DFT results

## Zr8C3N4 (C2/m), dilute W solute
r²SCAN results
solution energy of W relative to its pure element: 2.31 eV
tungsten solution energy E_sol at saturation: 2.31 eV
change in crystal volume on incorporating a single tungsten impurity: -6.0 Å^3

## boron monoselenide (No. 166)
HSE06 results
computed direct band gap: 3.92 eV
computed band gap with SOC: 2.61 eV

## Bi3SbTe6 (No. 160)
r2SCAN+D4 results
ΔE_f: -0.23 eV/atom

## KNb4Sb5O18(010) surface (No. 8)
r2SCAN+rVV10 results
E_vac − E_CBM (semilocal DFT): 4.58 eV
semilocal ionization energy: 7.35 eV

## sodium metatantalate (No. 62)
r²SCAN results
ΔE_f: -2.70 eV/atom
measured: formation enthalpy = -1378 kJ/mol, or -2.856 eV/atom (orthorhombic perovskite, powder, 298 K, oxide melt solution calorimetry with thermochemical cycle)

## Ge3SbTe6 (P21/m), (20-1) surface
r2SCAN+rVV10 results
specific surface energy: 0.25 J m-2

## ordered HgSe0.25S0.75 (No. 31)
r²SCAN results
crystal density: 7.54 g/cm³
energy above the lowest-energy combination of other phases: 28 meV/atom
cohesive energy per atom: 1.87 eV/atom

## HoCoGa3Ge (No. 107)
r2SCAN+rVV10 results
ΔE_f: -0.50 eV/atom